First-principles data

According to GGA-PBEsol, Nb3HfO8 (Imm2) (remark: doubtful: the cell isn't fully relaxed) has an energy of formation of -2.82 eV/atom. According to HSE06@PBE, Ge2SiN4 (Cc) (under biaxial strain of +1.2% in the (001) plane) has a calculated smallest direct gap of 3.969 eV. At the r²SCAN level, hcp Hf shows a lowest optical phonon at the zone centre (negative if imaginary) of 86.70 cm⁻¹. As measured, MnPS3 (C2/m) has an ordered moment of 4.43 μB (for Mn, by neutron diffraction). At the rev-vdW-DF2 level, MnPS3 (C2/m) shows a largest spin moment on one atom of 4.156 μB. According to PW91, CuAl2 (I4/mmm) (under biaxial strain of +1.2% in the (001) plane) has a density of states within about 0.2 eV of the Fermi level of 0.359 states/eV per atom and a mean Fermi velocity of 11.22 10⁵ m/s. According to HSE06@PBE, thortveitite-type Y2Si2O7 has a calculated smallest direct gap of 6.644 eV. According to GGA-PBEsol, FeMo2 (P-3m1) (P-3m1 order with 42% unlike pairs) has a net moment of 0.70 μB/atom. According to r²SCAN+rVV10, YSc3GaN5 (R3m) (remark: doubtful: it includes the strain energy of another functional's geometry) has an energy of formation of -1.79 eV/atom.